Computed values

crystal	space group	system	method	remark	result	experimental value
Hf2NbB6	P6/mmm	-	r2SCAN	-	average DOS within approximately ±0.2 eV of the Fermi level 0.198 states/eV per atom; isotropic shear modulus μ (Hill approximation) 233.3 GPa; E_VRH 544.6 GPa; elastic stiffness constant C11 612.0 GPa; elastic stiffness constant C12 84.04 GPa; elastic stiffness constant C13 158.2 GPa	-
CuInSn6	R-3	uniaxial [1-100] strain of -3.6%	PBEsol	doubtful	average DOS within approximately ±0.2 eV of the Fermi level 0.453 states/eV per atom; E_strain 2.158 meV/atom	-
W8Pt	I4/mmm	external pressure of 8 GPa	LAK	-	average DOS within approximately ±0.2 eV of the Fermi level 0.676 states/eV per atom	-
NaCu2AsSe4	P-42m	-	AM05	-	average DOS within approximately ±0.2 eV of the Fermi level 0.357 states/eV per atom	-
titanium digermanide (TiGe2)	I4/mmm	-	r2SCAN	-	average DOS within approximately ±0.2 eV of the Fermi level 0.871 states/eV per atom; Fermi-surface average of vF 4.572 10⁵ m/s	-
TaRu2	P6422	at 2 GPa	r2SCAN	-	average DOS within approximately ±0.2 eV of the Fermi level 1.147 states/eV per atom	-
Y2Sc2O	P4/mmm	external pressure of 8 GPa	LDA	-	average DOS within approximately ±0.2 eV of the Fermi level 0.977 states/eV per atom	-
VTe2	R3m	at 1 GPa	r2SCAN+D3(BJ)	-	average DOS within approximately ±0.2 eV of the Fermi level 0.283 states/eV per atom; Fermi-surface average of vF 2.027 10⁵ m/s; spin polarization near the Fermi level 57.54 %; maximum atom-resolved spin moment 1.186 μB	-
Y3Ni2Hg3	P-62m	-	OFR2	-	average DOS within approximately ±0.2 eV of the Fermi level 0.664 states/eV per atom	-
SrHg2Ga2	P4/nmm	-2% biaxial strain in the (110) plane	r2SCAN	doubtful	average DOS within approximately ±0.2 eV of the Fermi level 0.326 states/eV per atom	-
Sc2AsSb	R-3m	-	HSE03	-	average DOS within approximately ±0.2 eV of the Fermi level 0.133 states/eV per atom	-
FeVO4	Cmmm	-	r2SCAN	doubtful: the cell may not be fully relaxed	average DOS within approximately ±0.2 eV of the Fermi level 0.200 states/eV per atom; spin polarization near the Fermi level 5.52 %; maximum atom-resolved spin moment 3.783 μB	FeVO4 (P-1): ordered moment 4.51 μB (for Fe, the largest of three sites, along the ellipse's major axis, at 2 K, by neutron diffraction)
BaBi2	P2_1/m	-	HSE06	-	average DOS within approximately ±0.2 eV of the Fermi level 0.093 states/eV per atom	-
BaMgAl3	I-4m2	-	r2SCAN	-	average DOS within approximately ±0.2 eV of the Fermi level 0.343 states/eV per atom; isotropic shear modulus μ (Hill approximation) 36.15 GPa; E_VRH 86.76 GPa; elastic stiffness constant C11 83.82 GPa; elastic stiffness constant C12 27.38 GPa; elastic stiffness constant C13 31.02 GPa	-
Mn8Cr	I4/mmm	-	MS1	doubtful	average DOS within approximately ±0.2 eV of the Fermi level 1.030 states/eV per atom; spin polarization near the Fermi level 4.79 %; maximum atom-resolved spin moment 0.862 μB	-
CsVSb	P4/nmm	-	LDA	-	average DOS within approximately ±0.2 eV of the Fermi level 1.127 states/eV per atom; maximum atom-resolved spin moment 0.000 μB	-
CoNi4Cu2	C2/m	-	PBEsol+SOC	-	average DOS within approximately ±0.2 eV of the Fermi level 1.223 states/eV per atom; maximum atom-resolved spin moment 1.689 μB; maximum absolute site-resolved orbital moment m_orb 0.083 μB	-
Mg3HgAu2	P4/mmm	keeping the Mg3IrAu2 lattice	LAK	-	average DOS within approximately ±0.2 eV of the Fermi level 0.235 states/eV per atom	-
Ni5GaSe2	I4/mmm	under biaxial strain of -3% in the (001) plane, other dimensions fixed	LDA	-	average DOS within approximately ±0.2 eV of the Fermi level 0.501 states/eV per atom	-
Ni8N	Fm-3m	uniaxial [001] strain of +1%	LAK	-	average DOS within approximately ±0.2 eV of the Fermi level 0.985 states/eV per atom; spin polarization near the Fermi level -72.79 %; maximum atom-resolved spin moment 0.851 μB	-
BaZnGa2Al	I-4m2	-	PBEsol	-	average DOS within approximately ±0.2 eV of the Fermi level 0.331 states/eV per atom	-
TiIr2Ga	I4/mmm	-3% uniaxial deformation along [001], cell otherwise fixed	HSE12s	-	average DOS within approximately ±0.2 eV of the Fermi level 0.185 states/eV per atom; Fermi-surface average of vF 8.932 10⁵ m/s; E_strain 17.70 meV/atom; tension-positive uniaxial stress -13.80 GPa	-
W4AuGeC2	P-6m2	-	r2SCAN	-	average DOS within approximately ±0.2 eV of the Fermi level 0.502 states/eV per atom; isotropic shear modulus μ (Hill approximation) 85.81 GPa; E_VRH 231.3 GPa; elastic stiffness constant C11 352.9 GPa; elastic stiffness constant C12 164.3 GPa; elastic stiffness constant C13 222.2 GPa	-
1T-niobium(IV) selenide	P-3m1	uniaxial [1-100] strain of -2.4%	GFN1-xTB (tight binding)	-	average DOS within approximately ±0.2 eV of the Fermi level 1.173 states/eV per atom; Fermi-surface average of vF 2.186 10⁵ m/s; E_strain 1.394 meV/atom; tension-positive uniaxial stress -1.307 GPa	-